DFT results

Compound, Symmetry, System, measured, Functional, Remark, Result
orthorhombic InS, Pnnm, -, "band gap 2.11 eV (orthorhombic, single crystal, 10 K, optical absorption)", AM05, -, theoretical maximum gap around the Fermi energy 1.385 eV; theoretical E_LUMO − E_HOMO 1.385 eV
monoclinic In2GaAs3, P21, "neutral Ga-on-In antisite defect (site 1 of 2), periodic cell with 24 atoms", -, HSE06 hybrid DFT, -, theoretical maximum gap around the Fermi energy 0.520 eV; theoretical E_LUMO − E_HOMO 0.520 eV
MgSiO3 post-perovskite, Cmcm, "C substituting for Si, 1 in 6", "undoped MgSiO3 (enstatite, Pbca): band gap 8.8 eV (300 K, normal-incidence specular reflectance)", HSE06 hybrid DFT, -, theoretical maximum gap around the Fermi energy 5.728 eV; theoretical E_LUMO − E_HOMO 5.728 eV
stannite Ag2ZnSnTe4, -, -, -, B3PW91, -, theoretical maximum gap around the Fermi energy 0.709 eV; theoretical E_LUMO − E_HOMO 0.709 eV
trigonal BaRhBiO6, P312, -, -, SCAN0, doubtful, theoretical maximum gap around the Fermi energy 2.228 eV
SiO2, P1, "N substituting for O (site 7 of 8), 1 in 16", undoped SiO2 (phase not stated): band gap 9.0 eV (indirect), r2SCANh, -, theoretical maximum gap around the Fermi energy 3.534 eV; theoretical E_LUMO − E_HOMO 2.949 eV; net spin magnetisation per cell 1 Bohr magnetons; largest local magnetic moment (spin contribution) 0.588 Bohr magnetons
β-Ag2HgI4, -, "neutral vacant Ag site (site 2 of 2), periodic cell with 35 atoms", "Ag2HgI4 (I-4): band gap 2.45 eV (nanostructure, diffuse reflectance)", DFT-LDA, -, theoretical maximum gap around the Fermi energy 1.360 eV; theoretical E_LUMO − E_HOMO 0.000 eV
t-HfO2, -, "Te on the Hf site, 1-in-16 replacement", undoped HfO2 (phase not stated): band gap 5.68 eV, HSE06 hybrid DFT, -, theoretical maximum gap around the Fermi energy 4.607 eV; theoretical E_LUMO − E_HOMO 4.607 eV
rhombohedral RuTlF6, R-3, -, -, DFT (PBEsol), -, theoretical maximum gap around the Fermi energy 0.949 eV; theoretical E_LUMO − E_HOMO 0.949 eV
monoclinic Ga2NP, Cm, -, -, HSE06 hybrid DFT, -, theoretical maximum gap around the Fermi energy 0.678 eV; theoretical E_LUMO − E_HOMO 0.678 eV
In2GaAlSb4, P-4m2, "Cd substituting for In (site 2 of 3), 1 in 8", -, HSE06 hybrid DFT, -, theoretical maximum gap around the Fermi energy 0.512 eV; theoretical E_LUMO − E_HOMO 0.000 eV
cubic Ra2ScSbO6, Fm-3m, "Se on the O site, Se doping level: 4.17%", -, r2SCAN+D3(BJ), -, theoretical maximum gap around the Fermi energy 2.866 eV; theoretical E_LUMO − E_HOMO 2.866 eV